| compound | space group | system | method | remark | result | experiment |
|---|---|---|---|---|---|---|
| gas-phase dissociative ionization e⁻ + SnCl3(OiPr) → SnCl2(OiPr) + Cl⁺ + 2 e⁻ | - | - | B2GP-PLYP-D3(BJ)//ωB97X-D3(BJ) | not checked against measurements | 0 K thermochemical limit for the reaction 16.43 eV | - |
| dehydrated a-SiO$_{2}$ (strained, exposed Si sites, 1.4 free OH nm⁻²) | - | C atom (bonded to H, N and C; one of 2 alike) of intact adsorbed pyridine, at a coverage of 0.69/nm² | HSE06 ΔSCF on r2SCAN+rVV10 geometries | its lab check passed, but had no case like this; one small patch, and a learned potential made the glass; the surface is metastable, as it has a lower form; less sure, as electrons probably drifted into a level that the hole pulls down | carbon 1s ionisation energy referred to the adsorbate-free surface's vacuum level after calibration against a single measured line 292.83 eV | - |
| gas-phase dissociation BMe(NMe2)2 → B(NMe2)2 + CH3 | - | - | PBE0-D3(BJ)//ωB97X-D3(BJ) | not checked against measurements | BDE(0 K) 4.13 eV | - |
| non-crystalline InGaZnO$_{4}$ formed by cooling at 270 kelvin per picosecond | - | O atom (bonded to 1 In, 1 Ga and 1 Zn; 2.64 Å from the defect) at an O vacancy holding one H (charge +1; as H on metal; the missing O was bonded to 2 In, 1 Ga and 1 Zn; nearest metals Ga at 1.8 Å, In at 2.2 Å, In at 2.3 Å, Zn at 2.4 Å and In at 3.6 Å) | LAK on r2SCAN geometries | such values missed their lab check; a learned potential made the glass | ¹⁷O quadrupolar coupling constant C_Q 4.56 MHz | - |
| HfZrO4 | P-1 | Cr on Hf's site, an ordered alloy, with the pure elements as reservoirs | rev-vdW-DF2 with HSE06 band edges | not checked against measurements | energy of defect formation with the Fermi level at the gap centre 5.65 eV; thermodynamically stable charge state at E$_{F}$ = E$_{VBM}$ + E$_{g}$/2 -1 e | - |
| Mo(110) with one threefold-site O atom per two top-layer Mo atoms (2×1 periodicity) | - | Si atom (in F3Si; bonded to 3 F, and to O of the surface) of reacted SiF4 (split into F3Si (on O) and F (on Mo)), at a coverage of 0.89/nm² | PBEsol ΔSCF on r2SCAN+rVV10 geometries | not checked against measurements; other products may be lower | silicon 2p3/2 core-electron binding energy shift (ΔCEBE) from Si bonded to 4 F in gaseous SiF$_{4}$, after addition of the work function of the surface without adsorbate -2.66 eV | - |
| gas-phase ion-pair formation e⁻ + SnMe2(iPr) → SnMe(iPr)⁺ + CH3⁻ + e⁻ | - | - | PBE0-D3(BJ)//ωB97X-D3(BJ) | not checked against measurements | 0 K thermochemical limit for the reaction 8.98 eV | - |
| aqueous-phase Si–N bond breaking by H$_{3}$PO$_{4}$ in silicon nitride modeled by the Si(NH$_{2}$)$_{2}$F-NHSiH$_{3}$ cluster | - | microsolvated by 6 extra waters, 1 mol/L etchant, associative route, not the most favorable path found | ωB97M-V/C-PCM//B3LYP-D4 | this method missed its lab check; ωB97M-V's Si-N barriers are far below those from measured etch rates | largest free energy barrier at 25 °C measured from the reactants or any preceding minimum 32.5 kJ/mol | - |
| B$_{3}$CoW$_{3}$ | No. 63 | lattice parameters a < b < c | DFT (r2SCAN) | - | lattice parameter a 3.168 Å; b lattice parameter 8.411 Å; cell length c 10.726 Å | a = 3.173, b = 8.422, c = 10.728 Å (on the paper's own axes) |
| Si(110) surface with all other surface sites capped by H | - | reaction I* + H* → HI(g) (recombinative desorption) at two bonded surface atoms (Si-I and Si-H), cell cross-section 1.25 nm² parallel to the surface | RPBE//r2SCAN+rVV10 | r2SCAN+rVV10 missed its lab check on barriers | activation energy barrier (E$_{a}$) 2.60 eV | - |
| IrNbSi | No. 62 | r²SCAN meta-GGA geometry, axes labelled c, a, b from longest to shortest | HSE06 + Boltzmann transport with a constant mean free path | the same calculation in r2SCAN missed its lab check; a component's sign depends on the scattering that is assumed | low-field Hall coefficient R$_{0}$ for H ∥ a at T = 295 K -2.34 ×10⁻¹⁰ m³/C; ordinary Hall coefficient for B ∥ b and ω$_{cτ}$ ≪ 1 at 295 K (R$_{H}$ < 0 for electrons) 0.340 ×10⁻¹⁰ m³/C; ordinary part of the weak-field Hall coefficient at 295 K for H//c (R$_{H}$ < 0 if electron-like) -13.2 ×10⁻¹⁰ m³/C; ordinary Hall effect (OHE) coefficient averaged over orientations at 295 K (weak field, negative for electrons) -5.05 ×10⁻¹⁰ m³/C | - |
| CH$_{2}$CH(ads) → CH$_{2}$C(ads) + H(ads) on NiSi(010) (Ni/Si termination, b < a < c) | - | - | optB88-vdW//rev-vdW-DF2 | not checked against measurements | Δ$_{r}$E for separately adsorbed species -0.11 eV | - |